The (010) surface of LiSi3P3 in Pbam was studied in r²SCAN, where its ionization energy equals 5.4 eV.
The (121) facet of ReTaSi in Ima2 was studied in r²SCAN, where its surface energy equals 2.6 J/m2.
Be₈Ru₃Ti in P3m1 (compare: mixture) was studied in RPBE, where its volume in RPBE equals 9.96 Å³ per atom and its formation energy in RPBE equals -0.424 eV per atom.
Within r²SCAN, double perovskite UCaSr₂O₆ is found to have a bulk modulus of 109 GPa.
In₂Ti₂N in P6₃/mmc was studied in r²SCAN, where its calculated band gap equals 0.0 eV.
Within r²SCAN+rVV10, chalcopyrite InAgSe₂ in I4̄2d is found to have a volume of 28 Å³/atom. In the lab, InAgSe2 (I-42d) shows a volume of 27.27 Å³/atom (diffraction).
Within r²SCAN, Ti3CAs in Cmcm is found to have a density of 5.59 g/cm³, an energy above competing phases of -44 meV/atom, a cohesive energy of 5.94 eV/atom and a states at Fermi level of 0.46 per eV per atom.
Within r²SCAN, the (111) facet of cubic spinel Zn₂GeO₄ is found to have a surface energy of 1.3 J/m2.
Th₃As₂N₂ in C2/m was studied in the RPA on the volume (on r²SCAN's orbitals), where its volume by the RPA equals 22.52 Å³ per atom.
Within r²SCAN+U, Cu₃CaGe₄O₁₂ in Im3̄ is found to have a bulk modulus of 235 GPa.
Within r²SCAN, the (012) facet of NiMoSi in Pnma (no spin) is found to have a surface energy of 2.5 J/m2.
Hg₄Se₃S in Pmn2₁ was studied in HSE06 with spin-orbit coupling, where its narrowing of HSE06's band gap by spin-orbit coupling equals 0.00 eV.
Within r²SCAN+rVV10, MgCd2ZnTe4 in I-4 is found to have a shear modulus of 16 GPa and a Young's modulus of 42 GPa.
Within r²SCAN+rVV10, the (001) facet of BaNaBS₃ in P2₁/c is found to have an ionization energy of 4.8 eV.
GaNi₂Lu₆ in Immm was studied in PBEsol+DMFT at 600 K with a fixed double counting, paramagnetic, where its paramagnet's gap by DMFT equals 0.0 eV, its mass enhancement by DMFT equals 1.03, its electronic heat capacity coefficient γ by DMFT, per formula unit equals 17.9 mJ/(mol K²), its largest instantaneous local moment along one axis by DMFT equals 1.02 μB and its paramagnet's largest lasting local moment along one axis by DMFT equals 0.03 μB.
Within r²SCAN+U, ZrFe₂O₅ in Cmcm is found to have a largest atomic moment of 3.91 μB, a magnetisation of 0.00 T and a lead of parallel spins over the best other order of -98 meV per magnetic atom.
Within r²SCAN+DMFT at 600 K with a fixed double counting, V2Al in Fmmm is found to have a magnetic ions' share of the states at the poorer edge of the gap by DMFT, taken as 0 if there is no gap or a wide band sets it of 0.00 %.
Within r²SCAN, tetragonal tungsten bronze Nb₅Ba₃O₁₅ is found to have a shear modulus of 99 GPa and a Young's modulus of 249 GPa.
Within HSE, CrTaO4 in I41md is found to have a volume of 11 Å³/atom.
Within r²SCAN, In₃Mn in P4₂/mnm is found to have a bulk modulus of 45 GPa.
Ca₅B₃O₉F in Cm (wavelength: 589) was studied in HSE, where its refractive index at 589 nm on HSE06's bands equals 1.64 and its birefringence at 589 nm on HSE06's bands equals 0.041.
Within r²SCAN, Cd₉Rh₄Tb₁₁ in Cmmm is found to have a density of 9.22 g/cm³, an energy above competing phases of -32 meV/atom and a states at Fermi level of 0.65 per eV per atom.
CoYC in P4₂/mmc (double counting: fixed, kelvin: 600) was studied in r²SCAN+DMFT at 600 K with a fixed double counting, where its magnetic ions' share of the states at the poorer edge of the gap by DMFT, taken as 0 if there is no gap or a wide band sets it equals 0.00 %.
Within r²SCAN+DMFT at 600 K with a fixed double counting, Al₃Fe₄Mn in P4/mmm is found to have a magnetic ions' share of the states at the poorer edge of the gap by DMFT, taken as 0 if there is no gap or a wide band sets it of 0.00 %.
Within r²SCAN+U, LuVO3 in Pnma is found to have a gain of a spin spiral over the lowest collinear order of 0.0 meV per magnetic atom, a share of a twist's cost that competing couplings take away of 5 %, an angle from collinear of the spiral's nearest spins that turn of 0.00 ° and a twist of the spin spiral of 0 ° per nm.
ErZnAsO in P4/nmm was studied in r²SCAN (remark: 4f moments left out), where its net moment equals 0.0 μB/atom.
YRhGe2 in Immm was studied in r²SCAN, where its net moment equals 0.0 μB/atom.
Within r²SCAN+rVV10, Pb₂HgMgAs₄ in I4̄ is found to have a shear modulus of 20 GPa and a Young's modulus of 53 GPa.
fluorite-type PbF₂ (temperature: 300, carriers: electrons, doping: 19) was studied in AMSET in r²SCAN with spin-orbit coupling, where its mobility of electrons at 300 K by AMSET equals 7 cm²/(V s), its Seebeck coefficient with 10¹⁹ electrons per cm³ at 300 K by AMSET equals -351 μV/K and its peak power factor with electrons at 300 K by AMSET equals 21.8 μW/(cm K²).
Within r²SCAN, Al₂Fe₃Si in P3̄m1 (remark: the magnetic order is undecided) is found to have a net moment of 0.0 μB/atom.
Within r²SCAN+rVV10, GaNaTe₂ in I4/mcm is found to have an energy of formation of -0.7 eV/atom.
Within r²SCAN, BiLa in Fm3̄m is found to have an energy of formation of -1.3 eV/atom. Experimentally, it has a formation enthalpy of -53 kcal/mol, or -1.15 eV/atom (NaCl type).